## ZnPbO2 (Pnma), external pressure of 8 GPa
vdW-DF results
volume: 13.9 Å³/atom

## α-SnS (Pnma), -2% axial strain in the [001] direction
DFT-LDA results
calculated band gap: 0.93 eV
experimental value: unstrained SnS (orthorhombic, Pnma): band gap 1.09 eV (300 K, direct)

## ZrBaO3 (I4/mcm), ε_biax = +3% in the (001) plane
DSH results
calculated smallest direct gap: 5.687 eV
experimental value: unstrained ZrBaO3 (cubic perovskite, Pm-3m): smallest direct gap 4.89 eV (UV-visible transmittance)

## LaY3Pd4O10 (Pm), +1.2% biaxial strain in the (001) plane
GGA-PBEsol results
volume: 12.7 Å³/atom

## H2SeCl (P1), at 4 GPa
TASK results
calculated band gap: 3.11 eV

## SnS2 (Fd-3m)
CHGNet 0.3.0 (machine-learned potential) results
remark: without LO-TO splitting
highest zone-center phonon frequency: 291 cm-1
experimental value: SnS2 (P-3m1): highest zone-centre phonon 339 cm⁻¹ (single crystal, room-temperature far-infrared reflectivity)

## In2CuAuTe4 (I-42m)
HISS results
volume: 31.4 Å³/atom

## Ga2V3TaC2 (P3m1)
MACE-MPA-0 (machine-learned potential) results
remark: without LO-TO splitting
highest zone-center phonon frequency: 552 cm-1